Simulation summary

| compound | space group | case | functional | theoretical max. energy gap near EF [eV] | theoretical energy of the lowest unoccupied state relative to the highest occupied state [eV] | measured |
|---|---|---|---|---|---|---|
| ordered Sb2S1.5Se1.5 | Pm | Vac_Se× defect (site 6 of 6), supercell of 40 atoms | HSE06@PBE | 0.666 | 0.666 | Sb2S1.5Se1.5 (alloy, Pnma): band gap 1.33 eV (nanostructure, optical absorption) |